Calculated properties

r2SCANh predicts that Sr2NiWO6 (I4/m) has a V/N of 12 Å³ per atom. In the lab, it shows a volume of 12.22 Å³/atom (diffraction).
r2SCAN+rVV10 gives Hg3In2S6 (R3) a V/N of 26 Å³ per atom.
DFT-r2SCAN gives BeLu2Si (P21/m) (no spin) a V/N of 20 Å³ per atom.
DFT-r2SCAN predicts that Co7Fe (Im-3m) has a V/N of 11 Å³ per atom.
DFT-r2SCAN gives Fe8Al (R-3) a V/N of 12 Å³ per atom.
DFT-r2SCAN predicts that ZrNi4P2 (P42/mnm) has a V/N of 12 Å³ per atom.
DFT-r2SCAN predicts that Cs2MgH4 (I4/mmm) has a V/N of 20 Å³ per atom. Measurements on Cs2MgH4 (Pnma) find a volume of 23.59 Å³/atom (diffraction).
DFT-r2SCAN predicts that CTlZr2 (P63/mmc) has a V/N of 19 Å³ per atom.
DFT-r2SCAN predicts that Mn5GeB2 (I4/mcm) has a V/N of 11 Å³ per atom.
DFT-PBEsol gives LaNiCd (P-62m) a V/N of 21 Å³ per atom.
r2SCAN+rVV10 predicts that BrSbTe (P3m1) has a V/N of 33 Å³ per atom.
r2SCAN+rVV10 predicts that AgCuHgSnTe4 (I-4) has a V/N of 31 Å³ per atom.